DFT results

Calculations on Pb3SnSSe3 in R3m with TASK yield a theoretical largest spacing between adjacent energy levels near the Fermi level of 1.037 eV and a theoretical HOMO-LUMO gap of 1.037 eV.
Calculations on a C(N) center (next to 3 Mg and 3 Mo) in MgZnMo2N4 in No. 164 (1 in every 16 substituted) with DFT (PBEsol) yield a theoretical largest spacing between adjacent energy levels near the Fermi level of 0.471 eV and a theoretical HOMO-LUMO gap of 0.000 eV.
With DFT (r2SCAN), we obtain for a neutral F(i) center in InGa5AlAs7 in No. 160 (calculated in a cell of 42 atoms) a theoretical largest spacing between adjacent energy levels near the Fermi level of 0.634 eV and a theoretical HOMO-LUMO gap of 0.000 eV.
With hybrid DFT (HSE06), we obtain for a neutral Vac(Cu) center in CuIn2Se3Cl in No. 1 (calculated in a cell of 35 atoms) a theoretical largest spacing between adjacent energy levels near the Fermi level of 1.739 eV and a theoretical HOMO-LUMO gap of 0.000 eV.
Calculations on Hg2Zn5S6Te in R3m with r2SCAN0 yield a theoretical largest spacing between adjacent energy levels near the Fermi level of 1.146 eV and a theoretical HOMO-LUMO gap of 1.146 eV.
With hybrid DFT (HSE06), we obtain for Sc2InAl2N5 in No. 44 a theoretical largest spacing between adjacent energy levels near the Fermi level of 2.553 eV and a theoretical HOMO-LUMO gap of 2.553 eV.
With DD-RSH-CAM, we obtain for In5P3Sb2 in No. 5 a theoretical largest spacing between adjacent energy levels near the Fermi level of 0.728 eV and a theoretical HOMO-LUMO gap of 0.728 eV.
With DFT (PBEsol), we obtain for Ga substituting for Zn (4-fold site) in Zn2TiO4 in P4322 (1 in 8) a theoretical largest spacing between adjacent energy levels near the Fermi level of 2.290 eV and a theoretical HOMO-LUMO gap of 0.000 eV. Measurements on undoped Zn2TiO4 (cubic inverse spinel, Fd-3m) find an optical gap of 3.44 eV (direct Tauc plot, phase assigned within multiphase powder, diffuse reflectance Tauc plot).
With hybrid DFT (HSE06), we obtain for a neutral Y(Mg) center in MgY2O4 in No. 74 (calculated in a cell of 28 atoms) a theoretical largest spacing between adjacent energy levels near the Fermi level of 4.984 eV and a theoretical HOMO-LUMO gap of 0.000 eV.
Calculations on a neutral Cd(Hg) center (site 3 of 3) in MgCdHg6Se8 in No. 38 (calculated in a cell of 32 atoms) with hybrid DFT (HSE06) yield a theoretical largest spacing between adjacent energy levels near the Fermi level of 0.489 eV and a theoretical HOMO-LUMO gap of 0.489 eV.
With MN15, we obtain for a neutral Vac(O) center (next to 2 Ta and 1 Ti) in MgTiTa2O8 in No. 5 (calculated in a cell of 48 atoms) (remark: doubtful) a theoretical largest spacing between adjacent energy levels near the Fermi level of 3.103 eV.
Calculations on a neutral Vac(Al) center (site 2 of 3) in InGaAl3N5 in No. 8 (calculated in a cell of 30 atoms) with DSH (remark: doubtful) yield a theoretical largest spacing between adjacent energy levels near the Fermi level of 1.319 eV.
Calculations on MgVO3 in No. 63 with PBE0-1/3 (remark: doubtful) yield a theoretical largest spacing between adjacent energy levels near the Fermi level of 6.073 eV.
Calculations on a neutral Hf vacancy in Hf2Sn3S10 in P-3m1 (45-atom cell) with DD-PBE0+SOC yield a theoretical largest spacing between adjacent energy levels near the Fermi level of 1.615 eV and a theoretical HOMO-LUMO gap of 1.615 eV.
Calculations on a Sb(S) center in a sheet of SnSSe (1 in every 12 substituted) with HSE12 yield a theoretical largest spacing between adjacent energy levels near the Fermi level of 1.194 eV, a theoretical HOMO-LUMO gap of 1.194 eV, a total magnetization of the cell of 1 μB and a largest local spin magnetic moment μ_spin of 0.379 μB.
With hybrid DFT (HSE06), we obtain for a neutral In-on-Ga antisite in In2GaAsSb2 in P-4m2 (24-atom cell) a theoretical largest spacing between adjacent energy levels near the Fermi level of 0.253 eV and a theoretical HOMO-LUMO gap of 0.253 eV.
With DFT (PBEsol), we obtain for a neutral Vac(Al) center (site 2 of 2) in InGaAlAs3 in No. 5 (calculated in a cell of 36 atoms) a theoretical largest spacing between adjacent energy levels near the Fermi level of 0.406 eV and a theoretical HOMO-LUMO gap of 0.000 eV.
Calculations on CsK3Au2Sb2 in No. 6 with hybrid DFT (HSE06) yield a theoretical largest spacing between adjacent energy levels near the Fermi level of 1.353 eV and a theoretical HOMO-LUMO gap of 1.353 eV.
Calculations on a Ge(P) center (next to 3 P and 1 Ru) in α-ruthenium tetraphosphide (1 in every 24 substituted) with SOGGA yield a theoretical largest spacing between adjacent energy levels near the Fermi level of 0.294 eV and a theoretical HOMO-LUMO gap of 0.000 eV. In experiments on undoped RuP4 (r, CdP4 type, P21/c), the band gap is 0.38 eV (powder, 300 to 500 K, thermal gap, twice the resistivity activation energy, resistivity vs temperature).
Calculations on HgZn5S4Se2 in No. 156 with hybrid DFT (HSE06) yield a theoretical largest spacing between adjacent energy levels near the Fermi level of 1.813 eV and a theoretical HOMO-LUMO gap of 1.813 eV.
Calculations on Ta substituting for Ti in TiAl2Cl8 in C2/c (1 in 4) with HSE06+D3(BJ) (remark: doubtful) yield a theoretical largest spacing between adjacent energy levels near the Fermi level of 2.163 eV.
Calculations on a Zn(In) center (site 4 of 6) in In6AlP7 in No. 160 (5.56% Zn doping) with DFT (r2SCAN) yield a theoretical largest spacing between adjacent energy levels near the Fermi level of 1.168 eV and a theoretical HOMO-LUMO gap of 0.000 eV.
Calculations on Sn3Si3N8 in No. 174 with DD-RSH-CAM yield a theoretical largest spacing between adjacent energy levels near the Fermi level of 3.320 eV and a theoretical HOMO-LUMO gap of 3.320 eV.
With DFT (r2SCAN), we obtain for a neutral Vac(Zn) center (next to 1 Se and 3 Te) in HgZn2Se2Te in No. 156 (calculated in a cell of 24 atoms) a theoretical largest spacing between adjacent energy levels near the Fermi level of 0.487 eV and a theoretical HOMO-LUMO gap of 0.000 eV.
Calculations on a Li(Ge) center (site 2 of 2) in Ge2ZrTiO6 in No. 160 (1 in every 6 substituted) with WC yield a theoretical largest spacing between adjacent energy levels near the Fermi level of 1.947 eV and a theoretical HOMO-LUMO gap of 0.000 eV.
With hybrid DFT (HSE06), we obtain for a Cu(Hg) center in Cd2HgZnTe4 in No. 6 (1 in every 4 substituted) a theoretical largest spacing between adjacent energy levels near the Fermi level of 1.177 eV and a theoretical HOMO-LUMO gap of 0.000 eV.
Calculations on Mg2SiO4 in Cmc21 with HSEsol yield a theoretical largest spacing between adjacent energy levels near the Fermi level of 6.940 eV and a theoretical HOMO-LUMO gap of 6.940 eV. When Mg2SiO4 (Pnma) is measured, the optical gap is 8.4 eV (optical absorption and reflectivity).
Calculations on a Hf(Zr) center in cubic magnesium hexafluorozirconate (1 in every 4 substituted) with hybrid DFT (HSE06) yield a theoretical largest spacing between adjacent energy levels near the Fermi level of 9.234 eV and a theoretical HOMO-LUMO gap of 9.234 eV.
With hybrid DFT (HSE06), we obtain for a neutral Sr(Mg) center in SrCaMgPSb in No. 9 (calculated in a cell of 30 atoms) a theoretical largest spacing between adjacent energy levels near the Fermi level of 1.570 eV and a theoretical HOMO-LUMO gap of 1.570 eV.
With hybrid DFT (HSE06), we obtain for a Ge(Al) center in Sr3AlO4F in No. 140 (1 in every 4 substituted) a theoretical largest spacing between adjacent energy levels near the Fermi level of 3.960 eV, a theoretical HOMO-LUMO gap of 0.944 eV, a total magnetization of the cell of 1 μB and a largest local spin magnetic moment μ_spin of 0.190 μB.
Calculations on Ir substituting for Pt in a sheet of PtSe4 (1 in 4) with hybrid DFT (HSE06) yield a theoretical largest spacing between adjacent energy levels near the Fermi level of 0.211 eV and a theoretical HOMO-LUMO gap of 0.000 eV.
With DD-RSH-CAM, we obtain for a neutral H(i) center in Cs5HF4 in No. 87 (calculated in a cell of 30 atoms) (remark: doubtful) a theoretical largest spacing between adjacent energy levels near the Fermi level of 3.666 eV.